Computed values

| Compound | Symmetry | System | Method | Remark | Result | experiment |
|---|---|---|---|---|---|---|
| Rh₈Ti | - | slab model of the (110) surface, about 11 Å thick ({100} on the underlying cubic axes) | r²SCAN | - | density of states within about 0.2 eV of the Fermi level 1.306 states/eV per atom | - |
| silver chloride(112̄0) surface | No. 160 | 6.3 Å film | r²SCAN | - | electron affinity 4.43 eV | AgCl (Fm-3m): electron affinity = 3 eV |
| PtHf₂Se₃Te₃ | - | two-dimensional (2D) nanosheet | r²SCAN | - | electron affinity 4.52 eV | - |
| HfZrV2Se8 | C2/m | sheet, 2 layers | HSE12s | - | largest spin moment on one atom 1.807 μB | - |
| La₂Mg₆Ge₃(101̄0) surface | No. 189 | 21.3 Å film | r²SCAN | - | mean distance to the nearest neighbour 2.779 Å; distance between the film's outermost nuclei 19.62 Å; shortest distance between two atoms 2.618 Å | - |
| Ga₂Ba₃Ge₂(010) surface | No. 71 | 10.0 Å film | WC | - | work function 1.30 eV | - |
| Zr2O | P42/mnm | (001) surface, 6.5 Å film | r²SCAN | - | work function 3.22 eV | - |
| Ti6CoCu | I4/mmm | (100) surface, 10.5 Å film | LDA | - | calculated band gap 0.00 eV | - |
| GaPtSi | No. 216 | substitutional Sb on the Si site (SbSi), 1 in 8 | HSE | - | density of states within about 0.4 eV of the Fermi level 0.253 states/eV per atom | - |
| PbSb2O6-type manganese antimonate(112̄0) surface | - | 10.4 Å film | LDA+U | doubtful: it includes the strain energy of another functional's geometry | surface energy 1.63 J/m2 | - |
| cesium dibromoiodide | No. 166 | - | r²SCAN | - | formation energy -1.28 eV/atom | - |
| WTa₂S₅Se | No. 8 | substitutional N on the S site (NS) (site 3 of 3), 1 in 20 | r²SCAN+SOC | - | density of states within about 0.4 eV of the Fermi level 0.430 states/eV per atom | - |
| Zn₇Ag₂ | No. 162 | - | GGA-PBEsol | - | density of states within about 0.4 eV of the Fermi level 0.288 states/eV per atom | - |
| Mg2Cd3STe4 | R3m | (11-20) surface, 4.5 Å film | HSE | - | surface energy 0.21 J/m2 | - |
| Mn2Rh6B | Fm-3m | neutral H interstitial, 36-atom cell | GGA-PBEsol | - | density of states within about 0.4 eV of the Fermi level 0.985 states/eV per atom; spin polarisation near the Fermi level 45.64 %; net spin moment of the cell 27.55 μB | - |
| rock-salt chromium nitride | No. 225 | substitutional Mg on the Cr site (MgCr), 1 in 16 | MS1 | not the ground state | density of states within about 0.4 eV of the Fermi level 0.522 states/eV per atom; spin polarisation near the Fermi level 81.27 %; largest spin moment on one atom 2.680 μB | - |
| RhV₇ | No. 229 | - | HSE12 | - | density of states within about 0.4 eV of the Fermi level 0.844 states/eV per atom | - |
| Ni₂PdB | No. 63 | - | HSE12+SOC | doubtful: it relaxed to a cell whose proportions differ from the given one's by over 8% | calculated band gap 0.00 eV | - |
| Zn₃TiSc₂(110) surface | No. 123 | 9.1 Å film | r²SCAN | - | mean distance to the nearest neighbour 2.742 Å; distance between the film's outermost nuclei 7.252 Å; shortest distance between two atoms 2.616 Å | - |
| Ti2NbIn | Cmcm | (001) surface, 9.4 Å film | GGA-PBEsol | - | density of states within about 0.2 eV of the Fermi level 1.322 states/eV per atom | - |
| Al₃Ga₄As₇ | No. 146 | neutral vacancy on the Ga sublattice (VGa) (site 1 of 2), 56-atom cell, from the pure elements | SevenNet-0 (machine-learned potential) | - | formation energy 2.04 eV | - |
| Ni₁₂Co₃Fe | No. 123 | - | r²SCAN | - | density of states within about 0.4 eV of the Fermi level 0.967 states/eV per atom; spin polarisation near the Fermi level -71.53 %; largest spin moment on one atom 3.186 μB | - |
| ZrCuGa | Pnma | Fe substituting for Cu, 1 in 8 | LDA | doubtful: it includes the strain energy of another functional's geometry | substitution energy 0.26 eV | - |
| LuFrSe₂(112̄0) surface | No. 166 | 6.2 Å film | mBEEF | - | ionization energy 4.08 eV | - |
| In₂Au₃Pd₂Ni₂ | No. 8 | - | SOGGA | - | density of states within about 0.4 eV of the Fermi level 0.566 states/eV per atom; energy of mixing from Pd4Au3In2 and Ni4Au3In2 in the C2/m structure 21.77 meV/atom | - |
| bismuth tantalate | No. 2 | substitutional Zn on the Ta site (ZnTa) (site 1 of 2), 1 in 4 | DD-PBE0 | - | calculated widest gap near the Fermi level 1.886 eV; calculated gap between filled and empty levels 1.219 eV; net spin moment of the cell 1 μB; largest spin moment on one atom 0.175 μB | undoped BiTaO4 (P-1): band gap = 2.77 eV (powder, UV-visible diffuse reflectance) |
| Ru2Ni3Al5 | Cmmm | (100) surface, 6.1 Å film | HISS | - | density of states within about 0.2 eV of the Fermi level 0.365 states/eV per atom | - |
| Sc₄GeN₃ | No. 194 | - | GGA-PBEsol | - | bulk modulus 160 GPa | - |
| ErSCl | No. 59 | - | HSE06+D3(BJ) | - | calculated band gap 3.38 eV | - |
| Sc2Co3Au4 | Fmmm | - | MACE-MPA-0 (machine-learned potential) | - | highest zone-centre vibration of the computed cell 210.3 cm⁻¹ | - |
| Hf₃S₂SeTe₃ | - | two-dimensional (2D) nanosheet | LDA | - | work function 4.95 eV | - |
| Mo₃WS₆Te₂ | No. 6 | neutral interstitial Te (Teᵢ), 24-atom cell, from the pure elements | r²SCAN+rVV10 | doubtful: the cells may differ in a second way, such as a distortion that only some of them made, so their differences needn't come from the stated change | formation energy 2.92 eV | - |